Simulation summary

crystal  space group  case  method  volume per atom [Å³ per atom]  experimental value
Ti4InAs3  P63/mmc  -  MACE-MPA-0 (machine-learned potential)  18.1  -
rock-salt CaO  Fm-3m  -  TM  13.9  volume = 13.95 Å³/atom (298 K, diffraction)
ZrNb2Mn  P4/mmm  -  SevenNet-l3i5 (machine-learned potential)  17.9  -
NbWZr2S8  P3m1  at 1.5 GPa  r2SCAN+D3(BJ)  19.8  -
Pt3Ni5  I-4m2  -  PET-OMat-S (machine-learned potential)  12.7  -
Sc2Ga3  Immm  +1% biaxial strain in the (100) plane  PET-OMAD-S (machine-learned potential)  18.5  -
triclinic CuWO4  P-1  at 1.5 GPa  DFT-PBEsol  10.8  CuWO4 (P-1) at ambient pressure: volume = 11.02 Å³/atom (diffraction)
Na2H11PO8  Pmn21  +3% uniaxial strain along [100]  rVV10  9.7  unstrained Na2H11PO8 (Pmn21): volume = 9.40 Å³/atom (diffraction)
Ru6PtNi2  P-3m1  at 6 GPa  DFT (LDA)  12.6  -
Pb2MnWO6  Fm-3m  -  CHGNet 0.3.0 (machine-learned potential)  13.8  -
Zn5Ir6Al  Immm  -  DFT-HSE06  13.5  -
rosiaite-type lead metaantimonate  -  -1.5% biaxial strain in the (0001) plane  DFT (LDA)  14.2  unstrained PbSb2O6 (P-31m): volume = 14.49 Å³/atom (diffraction)